Calculated properties

Calculations on tetragonal Ga2GeSe in I-42d (at 4 GPa) with PET-OMat-S (machine-learned potential) (remark: without LO-TO splitting) yield a highest-frequency Γ mode without LO–TO splitting of 300 cm⁻¹.

Experimentally, unstrained In2S3 (tetragonal defect spinel, I41/amd) has a highest zone-centre phonon of 367 cm⁻¹ (Raman scattering). Calculations on epsilon-In2S3 (biaxially strained by +1% in the (10-10) plane) with r²SCAN (remark: without LO-TO splitting) yield a highest-frequency Γ mode without LO–TO splitting of 335 cm⁻¹.

Calculations on orthorhombic BaSrCaAs2 in Cmc2_1 with r²SCAN yield a hole conductivity effective mass (directional harmonic mean) of 0.610 m_0.

Calculations on monoclinic KRbBi2S4 in C2 with HSE yield an average distance from the K site to its 6 nearest neighbors of 3.318 Å.

With PET-OMAD-S (machine-learned potential), we obtain for hexagonal Ti6AgTe2 in P-62m a volume per atom of 17.9 Å^3/atom.

Calculations on trigonal SrZn2F6 in P-31m with GGA-PBEsol yield a ΔE_f of -2.85 eV per atom.

Calculations on monoclinic BeCdSn2SbAs3 in Cm with HSE yield a volume per atom of 26.4 Å^3/atom.

Calculations on Be3ZnSe4 in P-43m (at 10 GPa) with GFN1-xTB (tight binding) (remark: without LO-TO splitting) yield a highest-frequency Γ mode without LO–TO splitting of 629 cm⁻¹.

With PET-MAD-S 1.6 (machine-learned potential), we obtain for triclinic SrK2SiS3Se in P1 a ΔE_f of -1.53 eV per atom.

With HSE, we obtain for monoclinic Ba2LaTaO6 in C2/m (under biaxial strain of -3% in the (001) plane, other dimensions fixed) a calculated smallest direct gap of 5.312 eV.

With HSE, we obtain for calcite-type MgCO3 (-4.5% axial strain in the [1-100] direction) a calculated electronic band gap of 7.01 eV.

With HSE, we obtain for trigonal Hf3PtS3Se5 in P3m1 (biaxially strained by -1% in the (0001) plane) a calculated smallest direct gap of 1.632 eV.

With r²SCAN, we obtain for gamma′-Ni4N (biaxially strained by +2.4% in the (001) plane) (remark: doubtful; without LO-TO splitting) a highest-frequency Γ mode without LO–TO splitting of 679 cm⁻¹.

With PET-OMat-S (machine-learned potential), we obtain for trigonal HfNb2VN4 in P3m1 a C44 of 103.2 GPa, a ν (Hill average) of 0.298, a polycrystalline longitudinal elastic wave velocity v_l of 7.161 km/s, an aggregate shear-wave velocity V_S of 3.839 km/s and an elastic Debye temperature θ_D of 582.1 K.

With r2SCAN+SOC, we obtain for Heusler TiCu2Al a calculated electronic band gap of 0.00 eV.

With r²SCAN, we obtain for tetragonal SrRu2GeAs in I4mm (biaxially strained by +2% in the (001) plane) an out-of-plane strain ε_⊥ for the (001) orientation of -1.831 %.